compound & symmetry & system & method & remark & result & measured \\
\hline
PtNiGe2 & Pmn21, No. 31 & - & PBE & - & density of states at the Fermi level 0.323 states/eV per atom & - \\
TbRhSi3 & I4mm, No. 107 & +1.5% biaxial strain in the (001) plane & PBEsol & - & net magnetic moment μ 1.2 Bohr magnetons per atom & - \\
Li2TaAsO6 & R3, No. 146 & - & vdW-DF & doubtful: it includes the strain energy of another functional's geometry & formation energy from the elements -2.1 eV/atom & - \\
Sr2TiSnO6 & Fm-3m & on the lattice of Ba2TiSnO6 & PBEsol & - & calculated direct band gap 2.971 eV & - \\
CuGaSeTe & P4/mmm, No. 123 & - & PBE+D4 & - & formation energy from the elements -0.2 eV/atom & - \\
FeB-type hafnium monosilicide & - & - & PBE & - & density ρ 9.990 g/cm^3; average nearest-neighbor distance 2.592 Å; lattice parameter a 6.902 Å; length of lattice vector b 3.792 Å; c lattice constant 5.248 Å; mean distance d_avg of the 7 nearest atoms from the Hf site 2.759 Å & density 10.27 g/cm³ (FeB type), a = 6.889, b = 3.772, c = 5.223 Å (diffraction, on the paper's own axes) \\
CaZn2Si2 & Imm2, No. 44 & - & PBEsol & - & electronic DOS in a window of about ±0.2 eV centered on the Fermi energy 0.236 states/eV per atom & - \\
La3Al & Pm-3m, No. 221 & - & PBEsol & - & density ρ 6.334 g/cm^3; average nearest-neighbor distance 3.452 Å; lattice parameter a 4.882 Å; mean distance d_avg of the 12 nearest atoms from the Al site 3.452 Å & density 5.576 g/cm³ (cubic, X-ray density), a = 5.049 Å (single crystal, 40 K, single-crystal X-ray diffraction) \\
platinum disulphide (PtS2) & P-3m1, No. 164 & - & vdW-DF-cx & - & VRH shear modulus G 48.05 GPa; modulus of elasticity (Hill average) 115.5 GPa; single-crystal elastic constant C11 229.4 GPa; single-crystal elastic constant C12 70.31 GPa; single-crystal elastic constant C13 39.14 GPa; single-crystal elastic constant C33 40.88 GPa & - \\
Mo3ReS7Se & P3m1, No. 156 & +1% biaxial strain in the (0001) plane & PBE+D3(BJ) & - & net magnetic moment μ 0.0 Bohr magnetons per atom & - \\
SnGe6Pb & Pm & - & MACE-MPA-0 (machine-learned potential) & - & frequency of the lowest Γ-point optical mode (negative values denote imaginary frequencies) 38.82 1/cm & - \\
RbSbP2 & Fd-3m, No. 227 & on the lattice of CsSbP2 & PBE & - & electronic DOS in a window of about ±0.2 eV centered on the Fermi energy 0.964 states/eV per atom & - \\
Cs2TaNbO6 & Pmm2, No. 25 & -2.4% biaxial strain in the (001) plane & PBE & - & energy relative to the unstrained structure 12.88 meV/atom; mean in-plane stress σ∥ (positive = tensile) -4.530 GPa & - \\
NaNbO2 & P63/mmc & - & PBE & - & ΔE relative to P3m1 -573.1 meV/atom & - \\
SbGaAl2N4 & P-42m & - & PET-OMAD-S (machine-learned potential) & - & frequency of the lowest Γ-point optical mode (negative values denote imaginary frequencies) 59.08 1/cm & - \\
HfSSe & P3m1 & - & optB88-vdW & - & bulk modulus 39 GPa & - \\
SiGeO4 & P21/c, No. 14 & +0.75% biaxial strain in the (001) plane & r2SCAN & - & hole effective mass mh* harmonically averaged over directions 1.304 m₀; energy relative to the unstrained structure 1.348 meV/atom; mean in-plane stress σ∥ (positive = tensile) 3.821 GPa & - \\
SiCO4 & P4/nbm, No. 125 & - & PBE & - & formation energy from the elements -0.9 eV/atom & - \\
PtFeCo3Ni3 & P4mm & -1% biaxial strain in the (001) plane & PBE & - & lattice parameter a 3.558 Å; c lattice constant 7.309 Å; density ρ 10.83 g/cm^3; average nearest-neighbor distance 2.507 Å; minimum first-shell distance around Ni 2.498 Å; distance from Ni to its farthest first-shell neighbor 2.618 Å & - \\
YInAlN3 & C2/m, No. 12 & on the lattice of ScInAlN3 & PBEsol & - & static dielectric constant κ 25 & - \\
Al2AsSb & P3m1, No. 156 & - & PBEsol+D3 & - & formation energy from the elements -0.2 eV/atom & - \\
CoIr3Ni2Si3 & P3m1, No. 156 & - & PBE & - & density ρ 10.65 g/cm^3; average nearest-neighbor distance 2.397 Å; lattice parameter a 3.540 Å; c lattice constant 12.03 Å; mean distance d_avg of the 7 nearest atoms from the Ir site 2.467 Å & - \\
Ga2AlP3 & P3m1, No. 156 & - & PBE & - & CBM effective mass 0.39 m₀ & - \\
CdZn3S4 & P3m1, No. 156 & +2.4% uniaxial strain along [0001] & PBE & - & average volume per atom 22 Å^3/atom & - \\
Ag2MnSnS4 & I-42m, No. 121 & - & PBEsol & - & lattice parameter a 5.566 Å; c lattice constant 11.66 Å; density ρ 4.757 g/cm^3; average nearest-neighbor distance 2.411 Å & Ag2MnSnS4 (orthorhombic): density 4.55 g/cm³ (calculated from X-ray cell) \\
Pb2BiNbO6 & Amm2, No. 38 & -2% biaxial strain in the (010) plane & optB86b-vdW & - & CBM effective mass 0.59 m₀ & - \\
simple cubic elemental silicon & - & - & vdW-DF-cx & - & electronic DOS in a window of about ±0.2 eV centered on the Fermi energy 0.437 states/eV per atom; average vF 13.21 10⁵ m/s; VRH shear modulus G 29.57 GPa; modulus of elasticity (Hill average) 80.45 GPa; single-crystal elastic constant C11 207.9 GPa; single-crystal elastic constant C12 40.21 GPa & Si (Fd-3m): shear modulus 68.9 GPa; Si (diamond, Fd-3m): Young's modulus 169 GPa (298 K, in the (111) plane) \\
HfZr4NbN6 & Cm, No. 8 & +1.5% biaxial strain in the (001) plane & PBEsol & - & electronic DOS in a window of about ±0.4 eV centered on the Fermi energy 0.356 states/eV per atom; energy relative to the unstrained structure 9.128 meV/atom; mean in-plane stress σ∥ (positive = tensile) 8.549 GPa & - \\
Mn2Co4GeSb & R-3m, No. 166 & - & rVV10 & - & formation energy from the elements -0.1 eV/atom & - \\
ZnSnO2 & Pm, No. 6 & - & HSE06@PBE & - & calculated direct band gap 1.343 eV & - \\
V2O5 & Pbam & - & PBE0 & - & calculated direct band gap 3.184 eV & V2O5 (Pmmn): smallest direct gap 2.3 eV (powder, diffuse reflectance) \\
OsSb2 & Pnnm & -1% uniaxial strain along [100] & PET-OMat-S (machine-learned potential) & - & average volume per atom 22 Å^3/atom & unstrained OsSb2 (Pnnm): volume 21.26 Å³/atom (diffraction) \\